DFT results

formula & symmetry & system & theory & remark & V/N [A^3/atom] & experiment \\
\hline
Rh3P3I5F & P31m & - & DFT (LDA) & - & 23.3 & - \\
BeCdSi$_{2}$P$_{4}$ & I-4, tetragonal & - & DFT-PBEsol & - & 18.6 & - \\
IrPdCuAl & F-43m, cubic & - & DFT-PBEsol & - & 13.2 & - \\
pyrite-type ZnO$_{2}$ & - & +1% isotropic strain within the (110) plane & PET-OMat-S+D3(BJ) (machine-learned potential) & - & 10.0 & - \\
K$_{2}$InGaH$_{4}$ & Amm2, orthorhombic & - & optB88-vdW & - & 20.0 & - \\
Ti3O & R-3c & - & r²SCAN+D3(BJ)-ATM & - & 13.4 & Ti3O (P-31c): volume 13.72 Å³/atom (diffraction) \\
NbNi$_{5}$ & Cmmm, orthorhombic & - & MACE-MPA-0 (machine-learned potential) & - & 12.0 & - \\
HgPtCl$_{6}$ & C2/m, monoclinic & under uniaxial strain of -3% in the [001] direction & MACE-MPA-0+D3(BJ) (machine-learned potential) & - & 24.7 & - \\
VFe$_{3}$ & Pm-3m, cubic & under uniaxial strain of +1% in the [111] direction & r²SCAN-L & doubtful & 11.8 & - \\
Nb$_{2}$Cu$_{3}$ & Immm, orthorhombic & - & DFT-r2SCAN & - & 14.2 & - \\
Te$_{2}$As$_{2}$Se & R-3m, rhombohedral & - & rev-vdW-DF2 & - & 26.6 & - \\
GaAl2P3 & Immm & - & DFT-r2SCAN & - & 16.4 & - \\
Sn3Pb2Si3 & P3m1 & -0.5% biaxial strain in the (10-10) plane & DFT-r2SCAN & - & 30.3 & - \\
Al2B3N4As & Imm2 & - & DFT-PBEsol & - & 9.1 & - \\
hexagonal MnCoGe & P63/mmc & +1.6% biaxial strain in the (10-10) plane & DFT-HSE06 & - & 13.6 & - \\
MgCuAl & Imma & - & r²SCAN+D3(BJ)-ATM & - & 15.3 & - \\
rutile GeO2 & P42/mnm & - & DFT-r2SCAN & - & 9.3 & volume 9.20 Å³/atom (diffraction) \\
Rb$_{2}$Pt & Fm-3m, cubic & - & DFT-r2SCAN & - & 40.6 & - \\
Fe$_{4}$TiSi$_{3}$ & P4/mmm, tetragonal & - & DFT-HSE06 & - & 10.5 & - \\
HfTi2C3 & P-3m1 & at 10 GPa & DFT-HSE06 & - & 12.4 & - \\
hexagonal MgB$_{2}$ & - & under uniaxial strain of -1.5% in the [11-20] direction & DFT (LDA) & - & 9.1 & unstrained MgB2 (P6/mmm): volume 9.68 Å³/atom (diffraction) \\
Hf$_{4}$C$_{2}$AsSe & P-6m2, hexagonal & - & PET-MAD-S 1.6 (machine-learned potential) & - & 15.7 & - \\
In$_{2}$Al$_{2}$PSb$_{3}$ & R3m, rhombohedral & -3% isotropic strain within the (0001) plane & DFT-r2SCAN & - & 28.5 & - \\
AgHg2BSe2S2 & Pmn21 & - & DFT-HSE06 & - & 22.4 & - \\